Calculated properties

Compound & Space group & System & observed & Method & Remark & Result \\
\hline
Ti3AlC & Pm-3m & - & - & GGA-PBEsol & - & volume per atom 14.2 Å³ per atom \\
SiO2 & P6222 & +4.5% uniaxial strain along [1-100] & - & GGA-PBEsol & - & avg. transverse strain ε_T -1.489 % \\
IMgScSe2 & I-4m2 & - & - & HSE03 & - & computed band gap 2.44 eV \\
Co3Au intermetallic & Pm-3m & +4.5% uniaxial strain along [111] & - & GGA-PBEsol & - & net magnetic moment μ 1.33 μB per atom \\
CaF2-type CoSi2 & - & - & - & GFN1-xTB (tight binding) & without LO-TO splitting & highest optical phonon frequency at Γ 337 1/cm \\
ordered Ge0.75Si0.25O2 & P2/m & - & - & MACE-MPA-0 (machine-learned potential) & - & enthalpy of formation -2.02 eV/atom \\
scandium aluminum oxide (ScAlO3) & C2/m & -0.75% biaxial strain in the (001) plane & - & GGA-PBE & doubtful & directionally averaged hole effective mass (harmonic mean) 2.204 m_e \\
indium gallium aluminum antimonide (In3GaAl2Sb6) & Cm & +1.2% uniaxial strain along [100] & - & GGA-PBEsol & - & largest In–ligand distance in the first coordination shell 2.836 Å; avg. transverse strain ε_T -0.275 % \\
GeO3Zr & Pm-3m & on the lattice of SnZrO3 & - & LAK & - & computed smallest direct gap 2.142 eV \\
TiRuO4 & Cmmm & +1.5% biaxial strain in the (100) plane & - & PET-OMat-S (machine-learned potential) & - & volume per atom 11.1 Å³ per atom \\
BaSrZr2O6 & Cmcm & -1.6% biaxial strain in the (001) plane & - & MACE-MPA-0 (machine-learned potential) & - & ΔE vs. the undeformed cell 6.632 meV per atom; average in-plane normal stress (+ tensile, − compressive) -4.487 GPa \\
ordered Ga0.75Al0.25As & P3m1 & at 3 GPa & Ga0.75Al0.25As (alloy, F-43m): band gap 1.81 eV (film, 300 K, direct, reflectivity) & LDA & - & computed smallest direct gap 0.812 eV \\
nickel silicide (Ni3Si) & Pm-3m & - & - & GGA-PBEsol & doubtful & average DOS within approximately ±0.2 eV of the Fermi level 0.459 states/eV per atom \\
HfTaSi2 & R-3m & - & - & GGA-PBE & - & volume per atom 18.1 Å³ per atom \\
Ga5AlP5As & Cm & -0.5% biaxial strain in the (001) plane & - & LDA & - & directionally averaged hole effective mass (harmonic mean) 0.227 m_e; ΔE vs. the undeformed cell 0.569 meV per atom; average in-plane normal stress (+ tensile, − compressive) -0.811 GPa \\
half-Heusler AuMgSn & F-43m & - & - & PBE+D3 & - & average DOS within approximately ±0.2 eV of the Fermi level 0.331 states/eV per atom; avg. Fermi velocity v_F 10.39 10⁵ m/s \\
InB7N8 & Amm2 & at 2 GPa & - & rev-vdW-DF2 & - & volume per atom 9.3 Å³ per atom \\
vacancy-ordered double perovskite Cl6PtRb2 & - & on the lattice of Cs2PtCl6 & - & GGA-PBEsol & - & computed band gap 1.97 eV \\
FeTeSe & Pmn21 & +0.75% uniaxial strain along [010] & - & B3LYP & - & computed smallest direct gap 1.878 eV \\
ordered ZrSi0.5Ge0.5O4 & Cm & - & - & HSE06 & - & computed band gap 5.24 eV \\
lanthanum manganese arsenide (LaMn3As3) & P6_3/mmc & - & - & GGA-PBE & - & enthalpy of formation -0.39 eV/atom \\
cesium hafnium fluoride (Cs2HfF6) & P-3m1 & - & - & PET-MAD-S 1.6 (machine-learned potential) & - & enthalpy of formation -3.74 eV/atom \\
Si & I4/mmm & started as Immm & Si (Fd-3m): volume 20.02 Å³/atom (diffraction) & MACE-MPA-0 (machine-learned potential) & - & volume per atom 14.3 Å³ per atom \\
GeS4Sb2 & I-4m2 & - & - & MACE-MPA-0 (machine-learned potential) & - & volume per atom 23.4 Å³ per atom \\
wurtzite CdS & P6_3mc & -2% uniaxial strain along [11-20] & unstrained CdS (wurtzite, P63mc): band gap 2.5 eV & HSE06@PBE & - & computed band gap 2.06 eV \\
ordered Si0.5Sn0.5 & P3m1 & -0.5% biaxial strain in the (0001) plane & - & SevenNet-l3i5 (machine-learned potential) & - & volume per atom 27.9 Å³ per atom \\
ordered Cd0.5Zn0.5O & P3m1 & +4.5% biaxial strain in the (0001) plane, other dimensions held & - & GGA-PBE & - & mean nearest-neighbour distance 2.096 Å; minimum distance from Cd to its nearest neighbors 2.226 Å; largest Cd–ligand distance in the first coordination shell 2.284 Å \\
Mn3Fe3Sn2 intermetallic & P-6m2 & -1.5% biaxial strain in the (0001) plane & - & AM05 & - & net magnetic moment μ 1.52 μB per atom \\
Ca2SnZrO6 & Fm-3m & at 10 GPa & - & GGA-PBEsol & - & a-axis lattice constant 7.971 Å; volumetric mass density 5.064 g/cm³; mean nearest-neighbour distance 2.150 Å; minimum distance from Zr to its nearest neighbors 2.005 Å; largest Zr–ligand distance in the first coordination shell 2.005 Å; volume strain ε_V -5.216 % \\
Ti3CrCN3 & Cm & -3% uniaxial strain along [001], other dimensions held & - & r²SCAN & - & average DOS within approximately ±0.2 eV of the Fermi level 0.270 states/eV per atom; DOS spin polarization near E_F -37.71 %; largest on-site spin moment 1.998 Bohr magnetons; ΔE vs. the undeformed cell 15.28 meV per atom; stress along the uniaxial loading direction (positive for tension) -17.88 GPa \\
yttrium molybdenum nitride (YMo4N5) & P4/mmm & +1.5% uniaxial strain along [001] & - & GGA-PBE & - & average DOS within approximately ±0.2 eV of the Fermi level 0.736 states/eV per atom \\
LiNb2AgO6 & R32 & +1% uniaxial strain along [0001] & - & vdW-DF-cx & - & computed band gap 1.32 eV \\